We ran r²SCAN+rVV10 on cesium fluorosulfate (CsSO3F) (P21/c) and found that its E_form is -2.04 eV/atom.
When o-lutetium manganite is calculated with r²SCAN+U, the E_form is -3.00 eV/atom.
We ran r²SCANh on AgPS (Pnma) and found that its E_form is -0.18 eV/atom.
In experiments on La2WO6 (phase not stated), the formation enthalpy is -2807 kJ/mol. We ran DFT-r2SCAN on La2WO6 (Pmn21) and found that its E_form is -3.27 eV/atom.
We ran r²SCAN+rVV10 on ScSbTe (Pnma) and found that its E_form is -0.99 eV/atom.
When bismuth iridate (Bi2Ir2O7) (Fd-3m) is calculated with DFT-r2SCAN, the E_form is -1.11 eV/atom.
When RuSb12O20 (I23) is calculated with DFT-r2SCAN, the E_form is -1.25 eV/atom.
Measurements on RbPO3 (P21/c) find a formation enthalpy of -1237 kJ/mol (298.15 K, National Bureau of Standards evaluation of decomposition pressures). When RbPO3 (Pnma) is calculated with r²SCAN+rVV10, the E_form is -2.47 eV/atom.
When Bi3Te (Pmmm) is calculated with DFT (LDA), the E_form is -0.04 eV/atom.
We ran r²SCAN+rVV10 on BiBeHf (Cmcm) and found that its E_form is -0.29 eV/atom.
When ZnBaPF (P4/nmm) is calculated with DFT-r2SCAN, the E_form is -2.11 eV/atom.
We ran DFT-r2SCAN on NaAgPdSe2 (Cmc21) and found that its E_form is -0.59 eV/atom.
We ran DFT-r2SCAN on La3RhSe2 (I4/mmm) and found that its E_form is -1.74 eV/atom.
When ilmenite-type LiAsO3 (R-3) is calculated with DFT-HSE06, the E_form is -1.62 eV/atom.
We ran DFT-r2SCAN on SrRh2Ga3 (Cmcm) and found that its E_form is -0.73 eV/atom.
We ran DFT-r2SCAN on Sn3FeMn2 (Cmmm) and found that its E_form is -0.01 eV/atom.